Computed values

With DFT (r2SCAN), we obtain for CsIn(SeO3)2 (space group R-3m) a volume of 18 Å3/atom. Calculations on Nd3CuAl5 (space group Imma) with DFT (r2SCAN) yield a volume of 21 Å3/atom. With DFT (r2SCAN), we obtain for cesium cadmium phosphate (space group P6_3) a volume of 18 Å3/atom. Experimentally, CsCdPO4 (P21) has a volume of 17.27 Å³/atom (100 K, diffraction). With DFT (r2SCAN), we obtain for BaCaSiS4 (space group Pnma) a volume of 27 Å3/atom. Calculations on GdMg2Ni9 (space group R-3m) with DFT (r2SCAN) yield a volume of 13 Å3/atom. Calculations on Cs2Al2Si3O10 (space group Fdd2) with DFT (r2SCAN) yield a volume of 16 Å3/atom. With DFT (r2SCAN), we obtain for Ti3Nb2Ge3 (space group C2/m) a volume of 16 Å3/atom. With r²SCAN+rVV10, we obtain for CeRu2OsB2 (space group Cmmm) a volume of 13 Å3/atom. Calculations on Ba2IrTaO6 (space group Fm-3m) with DFT (r2SCAN) yield a volume of 13 Å3/atom. With DFT (r2SCAN), we obtain for SrAg2Cl4 (space group I422) a volume of 25 Å3/atom. Calculations on NbSn2 (space group Fddd) with r²SCAN+rVV10 yield a volume of 22 Å3/atom. As measured, NbSn2 (Fddd) has a volume of 22.12 Å³/atom (diffraction). Calculations on BaThPt2 (space group Pmmn) with DFT (r2SCAN) yield a volume of 27 Å3/atom. Calculations on BiSnTe (space group P3m1) with r²SCAN+rVV10 yield a volume of 33 Å3/atom. With r²SCAN+rVV10, we obtain for B2 VRu (space group Pm-3m) a volume of 13 Å3/atom. When VRu (Pm-3m) is measured, the volume is 13.37 Å³/atom (diffraction). Calculations on thallium(I) oxide (space group R-3m) with rev-vdW-DF2 yield a volume of 24 Å3/atom. Experimentally, it has a volume of 22.51 Å³/atom (diffraction). With DFT (r2SCAN), we obtain for CsLa5H5S4 (space group R3m) a volume of 22 Å3/atom.